We ran GGA-PBEsol on Ga4ZnAu [Pmn2_1] and found that its density is 8.630 g/cm³, its mean nearest-neighbour distance is 2.632 Å, its a-axis lattice constant is 4.151 Å, its length of lattice vector b is 6.572 Å, its c-axis lattice parameter is 7.636 Å and its average distance from the Zn site to its 9 nearest neighbors is 2.733 Å.
Experimentally, AlSb (F-43m) has a volume of 28.86 Å³/atom (diffraction). We ran PET-OMAD-S (machine-learned potential) on AlSb [I-4m2] and found that its volume per atom is 22.6 A^3/atom.
We ran r²SCAN on Cd2SSe [I2_12_12_1] ((001)-plane biaxial strain: -1%) and found that its volume per atom is 27.0 A^3/atom.
We ran PET-OMat-S (machine-learned potential) on ScVMnCo [P4mm] and found that its volume per atom is 13.5 A^3/atom.